Computed values

BLYP predicts that ScAs [#225] (using the YAs cell parameters) has a Poisson's ratio (Hill average) of 0.159, a longitudinal speed of sound in a polycrystal of 4.346 km/s, a transverse speed of sound in a polycrystal of 2.767 km/s and an elastic Debye temperature of 306.0 K. r2SCAN gives Al3P2As [#156] (-0.8% biaxial strain parallel to (0001)) an energy relative to the unstrained cell of 1.669 meV/atom and a mean in-plane stress, positive in tension of -1.572 GPa. r²SCAN+SOC predicts that Zn2Zr [#227] (using the TaZn2 cell parameters) has a lowest optical phonon at the zone centre (negative if imaginary) of 133.5 cm⁻¹. PBE gives SnTiHf4Si2O16 [#115] (remark: doubtful: it includes the strain energy of another functional's geometry) a formation energy of -2.90 eV per atom. PBE gives ZnAl [#123] a lowest optical phonon at the zone centre (negative if imaginary) of 148.9 cm⁻¹. PBEsol predicts that NbTaLi2O6 [#38] (-0.75% biaxial strain parallel to (100)) has a calculated smallest direct gap of 3.417 eV. vdW-DF-cx gives SnZnO2 [#99] (remark: without LO-TO splitting) a highest zone-center phonon of 511 cm⁻¹. PBE predicts that TiOF [#166] has a density of states within about 0.2 eV of the Fermi level of 0.713 states/eV per atom, a spin polarisation near the Fermi level of 98.44 % and a largest spin moment on one atom of 0.812 μB. r2SCAN gives CsCl-type RuV a volume of 13.3 Å³ per atom. In experiments on RuV (Pm-3m), the volume is 13.37 Å³/atom (diffraction). PBE predicts that Y2GeO5 [#15] (+1.6% biaxial strain parallel to (001)) has a calculated band gap of 4.00 eV. GW (G0W0 from PBE) gives 2H-SnS2 [P-3m1] (-3.6% biaxial strain in the (0001) plane, other dimensions held) a calculated smallest direct gap of 2.746 eV. As measured, unstrained SnS2 (CdI2 type, P-3m1) has a smallest direct gap of 2.88 eV (single crystal, forbidden direct transitions, optical absorption). PBEsol predicts that NbTaLa2O8 [#3] (using the Lu2TaNbO8 cell parameters) has a calculated smallest direct gap of 3.799 eV.